Computed values

PET-MAD-S 1.6 (machine-learned potential) run on CdNaSi (P4/nmm) finished: compression modulus = 25 GPa
PBE+D3(BJ) run on BGaP2 (R3m), biaxial ε_∥ = +3%, (0001) plane finished: compression modulus = 87 GPa
PET-OMAD-S (machine-learned potential) run on layered lithium cobalt dioxide finished: compression modulus = 155 GPa; vs experiment: bulk modulus 149 GPa
DFT (PBEsol) run on Li8SO3 (Pm-3m) finished: compression modulus = 67 GPa
DFT (PBEsol) run on C2TiZr (I41/amd) finished: compression modulus = 245 GPa
DFT (PBEsol) run on bromellite (beryllium monoxide), P = 5 GPa finished: compression modulus = 238 GPa; vs experiment: BeO (P63mc) at ambient pressure: bulk modulus 220 GPa
PET-OMAD-S (machine-learned potential) run on O4SiSn (I-4) finished: compression modulus = 20 GPa
DFT (PBEsol) run on platinum finished: compression modulus = 290 GPa; vs experiment: bulk modulus 274.1 GPa (single crystal, 300 K, inelastic X-ray scattering)
PET-OMAD-S (machine-learned potential) run on Al3Cu (Pm-3m) finished: compression modulus = 85 GPa
PET-OMat-S (machine-learned potential) run on AlB2PSb2 (I-4m2) finished: compression modulus = 85 GPa
DFT (PBEsol) run on CaCu2Si2 (I4/mmm) finished: compression modulus = 102 GPa; vs experiment: bulk modulus 93 GPa
DFT (PBEsol) run on germanium, biaxial ε_∥ = -1.5%, (001) plane finished: compression modulus = 74 GPa; vs experiment: unstrained Ge (Fd-3m): bulk modulus 77.2 GPa
DFT (PBEsol) run on BeS3Zn2 (P3m1) finished: compression modulus = 84 GPa
PET-OMat-S (machine-learned potential) run on CHfTi (R3m) finished: compression modulus = 135 GPa
PET-OMAD-S (machine-learned potential) run on Cd3HgTe4 (P-43m) finished: compression modulus = 40 GPa
PET-OMAD-S (machine-learned potential) run on B6Ti2Zr (R-3m) finished: compression modulus = 230 GPa
DFT (PBEsol) run on zinc blende germanium carbide (F-43m) finished: compression modulus = 186 GPa
DFT (PBEsol) run on NbW4 (R-3m) finished: compression modulus = 294 GPa
DFT (PBEsol) run on wurtzite magnesium monosulfide (P63mc) finished: compression modulus = 58 GPa; vs experiment: MgS (Fm-3m): bulk modulus 78.9 GPa
PET-OMAD-S (machine-learned potential) run on AgAlLi2 (F-43m) finished: compression modulus = 53 GPa
DFT (PBEsol) run on AgInTe2 (I-42d) finished: compression modulus = 45 GPa; vs experiment: bulk modulus 34.01 GPa (powder)
DFT (PBEsol) run on CaPd2Si2 (I4/mmm) finished: compression modulus = 116 GPa
PET-OMAD-S (machine-learned potential) run on wurtzite zinc monoselenide (P63mc) finished: compression modulus = 64 GPa; vs experiment: ZnSe (F-43m): bulk modulus 62.5 GPa
PET-OMAD-S (machine-learned potential) run on TaNi2 (I4/mmm) finished: compression modulus = 214 GPa
PET-OMAD-S (machine-learned potential) run on SSeSr2 (P4/mmm) finished: compression modulus = 49 GPa
DFT (PBEsol) run on CHfMoN (P3m1) finished: compression modulus = 297 GPa
DFT (PBEsol) run on delafossite copper aluminum dioxide (R-3m) finished: compression modulus = 184 GPa; vs experiment: bulk modulus 200 GPa (high-pressure X-ray diffraction)
DFT (PBEsol) run on FeNb4Ru3Sb4 (P-43m) finished: compression modulus = 185 GPa
MACE-MPA-0 (machine-learned potential) run on GePt2Si (P4mm) finished: compression modulus = 179 GPa
DFT (PBEsol) run on HfN4Zr3 (Cmmm) finished: compression modulus = 273 GPa
DFT (PBEsol) run on BaZn2Si2 (I4/mmm) finished: compression modulus = 71 GPa
DFT (PBEsol) run on AlGaN3Sc (I4mm) finished: compression modulus = 223 GPa